Simulation summary

delta-WN; PW91; N(E) within ~0.2 eV of E_F 0.510 states/eV per atom; mean magnitude of the group velocity on the Fermi surface 7.117 10⁵ m/s
tetragonal ordered InP0.125As0.875 [I-42m], +1.5% equibiaxial strain in (110), other strain components zero; DFT (PBEsol); average nearest-neighbor distance ⟨d_NN⟩ 2.635 Å; minimum first-shell distance around As 2.653 Å; maximum first-shell As–neighbour separation r_max 2.671 Å
Nb2ZrMoO8 [Pmm2], +1.5% uniaxial strain along [010]; revPBE (remark: doubtful: the cells may be in different spin or electronic states, so their differences needn't come from the stated change); magnetic moment 0.15 μB/atom
tetragonal ZrWO5 [I4mm]; DFT (PBE) (remark: doubtful); ΔH_f -2.57 eV/atom
cubic MgLu2In [Fm-3m]; r2SCAN+rVV10; N(E) within ~0.2 eV of E_F 0.614 states/eV per atom; mean magnitude of the group velocity on the Fermi surface 4.217 10⁵ m/s; Voigt–Reuss–Hill shear modulus 28.80 GPa; Hill-averaged Young's modulus 75.04 GPa; c11 72.84 GPa; c12 58.75 GPa
trigonal TiPbCSn [P3m1]; RPBE; magnetic moment 0.27 μB/atom
tetragonal Sr3Zr2SnO9 [P4/mmm], at 3 gigapascals; DFT-LDA; volume 13.3 A^3/atom
tetragonal CaBaTi2O6 [P4/mmm], lattice fixed to that of CaPbTi2O6; hybrid DFT (HSE06); theoretical minimum direct band gap 3.481 eV
wurtzite SiGe [P63mc], -1.6% biaxial strain in the (0001) plane; GFN1-xTB (tight binding); theoretical energy gap 0.47 eV; vs expt.: Si0.5Ge0.5 (alloy, amorphous): optical gap = 1.43 eV (film, hydrogenated a-Si,Ge:H, about 50 at.% Ge, magnetron sputtered, Tauc plot)
Hg3Bi2S2Cl8 [C2/m]; PBE+D3(BJ); a 13.08 Å; length of lattice vector b 7.454 Å; c-axis length 9.291 Å; crystal density 5.660 g cm⁻³; average nearest-neighbor distance ⟨d_NN⟩ 2.604 Å; lattice angle β of the conventional cell 117.6 °; vs expt.: a = 12.938, b = 7.383, c = 9.261 Å (on the paper's own axes); Hg3Bi2S2Cl8 (monoclinic): density = 5.744 g/cm³ (calculated from X-ray cell)
InGaAl2N4 [Cm]; PET-MAD-S 1.6 (machine-learned potential); ΔH_f -0.97 eV/atom
trigonal CrAsCl [P3m1]; r2SCAN+rVV10 (remark: not the ground state); theoretical energy gap 0.00 eV
orthorhombic AgInAsCl [I2_12_12_1], +2% biaxial strain parallel to (001); DFT (PBE) (remark: doubtful: the gap is so narrow that the bands may be inverted); hole conductivity effective mass (directional harmonic mean) 0.483 m_e
rock-salt AgF [Fm-3m], +1.2% strain applied along the [001] axis; optB88-vdW (remark: doubtful; without LO-TO splitting); highest-frequency Γ mode without LO–TO splitting 174 cm^-1; vs expt.: unstrained AgF (Fm-3m): zone-centre TO phonon = 176 cm⁻¹ (low temperature)
tetragonal Ba3ZrHf2O9 [P4/mmm]; DFT-LDA; volume 14.1 A^3/atom
trigonal HgCd3S2Te2 [P3m1], lattice fixed to that of HgZn3S2Te2; DFT (PBEsol); average nearest-neighbor distance ⟨d_NN⟩ 2.491 Å; avg. NN distance at the Cd site (4 neighbors) 2.564 Å